Simulation summary

Within rev-vdW-DF2, alpha-GeTe in R3m is found to have a calculated E_gap of 0.5 eV. As measured, it has a band gap of 0.6 eV (distorted rock salt). Within GFN1-xTB (tight binding), CoNi2Si6 in Immm (-0.8% biaxial strain in the (001) plane) is found to have a volume per atom of 14 A^3/atom. Within PET-OMat-S (machine-learned potential), cubic AlPt3 is found to have a lowest zone-centre optic mode frequency (negative when imaginary) of 96.16 1/cm. orthorhombic Tl6SiGeF14 in Cmmm, orthorhombic (+2.4% biaxial strain in the (100) plane) was studied in DFT-PBEsol (remark: doubtful), where its hole eff. mass (directional harmonic avg.) equals 1.123 m_0. trigonal LiMo3S6 (lithium molybdenum sulfide) in P-3m1, trigonal was studied in RPBE (remark: doubtful: it includes the strain energy of another functional's geometry), where its formation energy from the elements equals -0.6 eV atom⁻¹. Pt4Ni4Ge3Sn5 in Pm was studied in DFT-PBEsol, where its volume per atom equals 17 A^3/atom. orthorhombic TiZr2S6 (titanium zirconium sulfide) in Immm, orthorhombic was studied in DFT-r2SCAN (remark: doubtful: it includes the strain energy of another functional's geometry), where its formation energy from the elements equals -1.4 eV atom⁻¹. tetragonal TaVSe5 (tantalum vanadium selenide) in I4mm, tetragonal (at 3 GPa) was studied in DFT-PBEsol, where its relative change in volume ΔV/V0 equals -6.735 %. A sheet of HfZrS4 (+2.4% uniaxial strain along a shortest lattice vector) was studied in DFT-PBE, where its lowest zone-centre optic mode frequency (negative when imaginary) equals 51.66 1/cm. NbMo3C2N2 in P3m1 (+1.2% biaxial strain in the (0001) plane) was studied in DFT-r2SCAN, where its unit cell dimension a equals 2.940 angstrom, its cell length c equals 11.36 angstrom, its density ρ equals 8.451 g/cm3, its ⟨dNN⟩ equals 2.181 angstrom, its shortest Mo–neighbor distance in the first coordination shell equals 2.152 angstrom and its longest Mo–X distance (X = first-shell neighbor) equals 2.266 angstrom. Within DFT-PBE, monoclinic TiMoH (titanium molybdenum hydride) in Cm, monoclinic (-2.4% biaxial strain in the (100) plane, other dimensions held) is found to have a density of electronic states g(E) within roughly 0.2 eV on either side of the Fermi level of 0.721 states/eV per atom, a mean Fermi speed of 3.527 10⁵ m/s, an elastic strain energy of 18.80 meV atom⁻¹ and an avg. in-plane stress (+ = tension) of -10.44 GPa. trigonal LaBiAl2O6 (lanthanum bismuth aluminum oxide) in P-3m1, trigonal was studied in DFT-PBEsol, where its calculated minimum direct band gap equals 2.472 eV.